Calculations on BaCaSn2O6 [P4/mmm] with revPBE+D3 yield an electron effective mass of 0.18 m_e.

Calculations on HfTi2N3 [I4/mmm, no. 139] with PW91 (remark: doubtful: it includes the strain energy of another functional's geometry) yield a formation energy of -1.77 eV/atom.

Calculations on Sc2GaAl3N6 [Cm, no. 8] (-1% uniaxial strain along [001]) with SevenNet-l3i5 (machine-learned potential) yield a volume of 12.0 Å³/atom.

With DFT-PBEsol, we obtain for tungsten diphosphide (WP2) [C2/m, no. 12] (-1.5% uniaxial strain along [100]) a volume of 14.3 Å³/atom. As measured, unstrained WP2 (C2/m) has a volume of 14.60 Å³/atom (diffraction).

Calculations on Al8C4S3O [R3m, no. 160] (+0.5% biaxial strain in the (0001) plane) with DFT-PBEsol yield a volume of 15.0 Å³/atom.

Calculations on lithium aluminum selenide (LiAlSe2) [R-3m, no. 166] with DFT (LDA) yield a density of 4.455 g/cm³, a mean distance to the nearest neighbour of 2.579 Å, a lattice constant a of 3.637 Å, a lattice constant c of 18.73 Å and a mean distance from the Se site to its 6 nearest neighbours of 2.618 Å.

With DFT-r2SCAN, we obtain for ST12 carbon a longitudinal speed of sound in a polycrystal of 17.53 km/s, a transverse speed of sound in a polycrystal of 11.98 km/s and an elastic Debye temperature of 2185 K. Measurements on C (diamond, Fd-3m) find a longitudinal speed of sound of 18.3 km/s (average longitudinal velocity), a transverse speed of sound of 12.8 km/s and a Debye temperature of 1840 K (calorimetric, specific heat).

With DFT (LDA), we obtain for ordered GeS0.25Se0.75 [P-1, no. 2] an electron effective mass of 0.24 m_e.

Calculations on rock-salt magnesia (+2.4% biaxial strain in the (111) plane) with DFT-PBE yield an energy relative to the unstrained cell of 11.95 meV/atom and a mean in-plane stress, positive in tension of 8.281 GPa.

With DFT (LDA), we obtain for ordered Hg0.5Zn0.5Se0.5Te0.5 [R3m, no. 160] a shear modulus (Hill average) of 20.01 GPa, a Young's modulus (Hill average) of 53.66 GPa, an elastic constant C11 of 87.68 GPa, an elastic constant C12 of 42.16 GPa, an elastic constant C13 of 37.51 GPa and an elastic constant C33 of 96.28 GPa.

Calculations on ordered AgAl0.5Ga0.5S2 [I-4, no. 82] with HSE06@PBE yield a calculated band gap of 2.69 eV.

With DFT-PBE, we obtain for ordered BaZr0.5Ti0.5O3 [Pmm2, no. 25] (at 4 GPa) a volume of 13.9 Å³/atom.

Calculations on ordered Mg0.5Zn0.5Se [R3m, no. 160] (+1.5% uniaxial strain along [11-20]) with DFT (LDA) (remark: doubtful: it includes the strain energy of another functional's geometry) yield an energy relative to the unstrained cell of 2.583 meV/atom.

Calculations on rock-salt lead(II) selenide [Fm-3m, no. 225] (+3% uniaxial strain along [110]) with GFN1-xTB (tight binding) yield a volume of 26.2 Å³/atom. As measured, unstrained PbSe (Fm-3m) has a volume of 28.71 Å³/atom (diffraction).

Calculations on In2GaAlS6 [R3] with SevenNet-0 (machine-learned potential) (remark: without LO-TO splitting) yield a highest zone-center phonon of 336 cm-1.

Calculations on Ta3Nb2N5 [Amm2] (+0.5% biaxial strain in the (001) plane) with DFT-r2SCAN yield a longest distance from Nb to its first shell of neighbours of 2.253 Å and a strain normal to the (001) plane of -0.274 %.

With DFT (LDA), we obtain for InLiO [P4/mmm] (+0.5% biaxial strain in the (001) plane) a density of states within about 0.2 eV of the Fermi level of 0.151 states/eV per atom, an energy relative to the unstrained cell of 0.361 meV/atom and a mean in-plane stress, positive in tension of 0.878 GPa.

Calculations on bismuth niobate (BiNbO4) [P2/m, no. 10] (on the lattice of BiVO4) with DFT-PBE yield a calculated smallest direct gap of 1.276 eV. In experiments on unstrained BiNbO4 (P-1), the band gap is 3.36 eV (powder, diffuse reflectance).

With DFT-r2SCAN, we obtain for FePt2Ni4 [R-3m, no. 166] a density of states within about 0.2 eV of the Fermi level of 1.028 states/eV per atom, a spin polarisation near the Fermi level of -70.42 % and a largest spin moment on one atom of 3.164 μB.

With DFT-PBEsol, we obtain for MgZn2Se3 [Imm2] a bulk modulus of 58 GPa.

With DFT (LDA), we obtain for ScInAl2As4 [P3m1, no. 156] (-0.75% biaxial strain in the (0001) plane) an electron effective mass of 1.00 m_e.

With DFT-PBE, we obtain for Fe2NiB3 [Cmcm] a volume of 7.9 Å³/atom.

Calculations on ordered Cd0.25Hg0.25Zn0.5S [P3m1, no. 156] with DFT-PBE (remark: doubtful) yield a static dielectric constant of 12.4.

With DFT-PBE, we obtain for ZrMnSn2 [Pmm2] (spins ferromagnetic) a density of states within about 0.4 eV of the Fermi level of 0.718 states/eV per atom, a spin polarisation near the Fermi level of -19.02 % and a largest spin moment on one atom of 3.085 μB.

With DFT-PBE, we obtain for Ti2Cr2AlN3 [P63mc] (-3% biaxial strain in the (0001) plane) (remark: doubtful: a reported test of magnetic order or of stability may not show what is said of it) a spin polarisation near the Fermi level of 30.60 % and a largest spin moment on one atom of 2.257 μB.

With CHGNet 0.3.0+D3(BJ) (machine-learned potential), we obtain for ordered W0.75Mo0.25Se2 [Imm2, no. 44] (+0.5% biaxial strain in the (001) plane) a volume of 20.1 Å³/atom.

With PET-MAD-S 1.6 (machine-learned potential), we obtain for NbW2Mo3 [Cmm2, no. 35] (-1.5% biaxial strain in the (010) plane) a volume of 15.9 Å³/atom.

With GW (G₀W₀@PBE), we obtain for alpha-sodium hydroxide (+4.5% biaxial strain in the (001) plane, other dimensions held) a calculated band gap of 5.56 eV.

With DFT (LDA), we obtain for GaAlNSb [R3m, no. 160] (at 4 GPa) a density of states within about 0.2 eV of the Fermi level of 0.228 states/eV per atom.

With DFT-r2SCAN, we obtain for perovskite KMgF3 [Pm-3m] a bulk modulus of 81 GPa. In experiments on it, the bulk modulus is 75.11 GPa (cubic perovskite, 293 K, adiabatic, from single-crystal elastic constants, ultrasonic pulse).

Calculations on Tb4CoGa12 [Im-3m] with DFT-PBE yield a volume of 18.7 Å³/atom.

Calculations on TiMoS4 [P-6m2, no. 187] with r2SCAN+rVV10 yield a density of states at the Fermi level of 0.169 states/eV per atom.